With revPBE+D3, we obtain for layered lithium cobalt dioxide an atomic volume of 8 Å³/atom. Measurements on LiCoO2 (R-3m) find a volume of 8.04 Å³/atom (298 K, diffraction).
Calculations on Zr2InC MAX phase with HSEsol yield an atomic volume of 18 Å³/atom.
With PBE, we obtain for SCOC (Sr2CuO2Cl2) (I4/mmm, No. 139) an atomic volume of 18 Å³/atom. In experiments on Sr2CuO2Cl2 (I4/mmm), the volume is 17.63 Å³/atom (diffraction).
Calculations on farringtonite magnesium orthophosphate with MACE-MPA-0 (a learned potential that was trained on PBE), at its own relaxed structure and not DFT's yield an atomic volume of 13 Å³/atom. In experiments on it, the volume is 12.18 Å³/atom (diffraction).
With r2SCAN0, we obtain for cubic titanium(IV) bromide an atomic volume of 38 Å³/atom. In experiments on TiBr4 (Pa-3), the volume is 35.67 Å³/atom (diffraction).
With AM05, we obtain for NaCeP2Se6 (P21/c) an atomic volume of 26 Å³/atom. Experiment gives it a volume of 25.52 Å³/atom (293 K, diffraction).
With r2SCAN0, we obtain for MnP-type rhodium monogermanide an atomic volume of 15 Å³/atom. As measured, it has a volume of 15.01 Å³/atom (diffraction).
Calculations on orthorhombic elemental iodine with AM05 (remark: it relaxed far from the starting structure) yield an atomic volume of 93 Å³/atom. As measured, it has a volume of 42.63 Å³/atom (diffraction).
With LAK, we obtain for SrMgSnSe4 (Fdd2, No. 43) an atomic volume of 30 Å³/atom. Measurements on it find a volume of 28.47 Å³/atom (293 K, diffraction).
Calculations on roquesite (copper indium disulfide) with vdW-DF2 yield an atomic volume of 24 Å³/atom. Experiment gives it a volume of 21.22 Å³/atom (diffraction).
Calculations on copper aluminium ditelluride (CuAlTe2) (I-42d, No. 122) with r²SCAN yield an atomic volume of 28 Å³/atom.
Calculations on spinel disodium molybdate with vdW-DF3-opt2 yield an atomic volume of 13 Å³/atom. In experiments on Na2MoO4 (Fd-3m), the volume is 13.50 Å³/atom (298 K, diffraction).
With PBEsol, we obtain for SmPd2Al3 (P6/mmm) an atomic volume of 18 Å³/atom. Experimentally, it has a volume of 17.76 Å³/atom (diffraction).
With AFQMC, we obtain for 3C-carborundum (on the r2SCAN structure) (remark: in a supercell of 8 atoms, carried to the infinite crystal by the RPA) an atomic volume of 10 Å³/atom. Experimentally, SiC (F-43m) has a volume of 10.35 Å³/atom (diffraction).
With r2SCANh, we obtain for C15 HfV2 (Fd-3m, No. 227) an atomic volume of 17 Å³/atom. In experiments on it, the volume is 16.97 Å³/atom (diffraction).
With optB88-vdW, we obtain for Cs2CdGe3Se8 (P212121, No. 19) an atomic volume of 31 Å³/atom. When it is measured, the volume is 31.10 Å³/atom (293 K, diffraction).